First-principles data

Q: What does HSE06 give for Al5 In1 P3 Sb3 (P3m1) ((0001) in-plane biaxial strain of +1.6%, no out-of-plane cell relaxation)?
A: The calculated direct band gap is 0.241 eV.

Task: estimate the HSE12 result for SrCaS2O8 (R-3) (+1.6% uniaxial strain along [0001], other dimensions held).
Answer: calculated direct band gap 8.502 eV

Task: estimate the OFR2 result for In1 S1 (I4/mmm) (P = 1 GPa).
Answer: calculated direct band gap 1.288 eV
Experiment gives In1 S1 (Pnnm) at ambient pressure a smallest direct gap of 2.44 eV (single crystal, 300 K, optical measurements).

Task: estimate the PBE0 result for In4Al2NAs5 (P3m1) (remark: doubtful: the run may have ended in a false, metastable or unconverged electronic or spin state).
Answer: calculated direct band gap 0.516 eV

Q: What does r2SCAN+D3(BJ) give for Cl4 Ga1 Hg1 (P-1) (P = 1 GPa)?
A: The calculated direct band gap is 3.175 eV.

Task: estimate the r2SCAN result for Hg1 Pb1 S2 (P3m1) (P = 2 GPa).
Answer: calculated direct band gap 1.235 eV

Task: estimate the GLLB-SC result for C7H9NO2S (P1).
Answer: calculated direct band gap 6.096 eV

Task: estimate the N12-SX result for InGa2BP4 (P-4m2).
Answer: calculated direct band gap 1.340 eV